B3LYP run on AlB2-type MnB₂ finished: average volume per atom = 8.4 Å³ per atom; vs experimental value: volume 7.92 Å³/atom (diffraction)
LAK run on C14 Mn₂Nb finished: heat of formation = -0.01 eV atom⁻¹; vs experimental value: formation enthalpy -45.04 kJ/mol (C14 Laves, MgZn2-type, 298 K, drop isoperibolic calorimetry in Ni bath)
G₀W₀@r2SCAN, plus r2SCAN's shift by spin-orbit coupling run on Bi12GeO20 in I23, on the r2SCAN structure finished: computed band gap E_g = 3.50 eV; vs experimental value: band gap 3.2 eV
LAK run on cubic BAs in F-43m finished: heat of formation = -0.09 eV atom⁻¹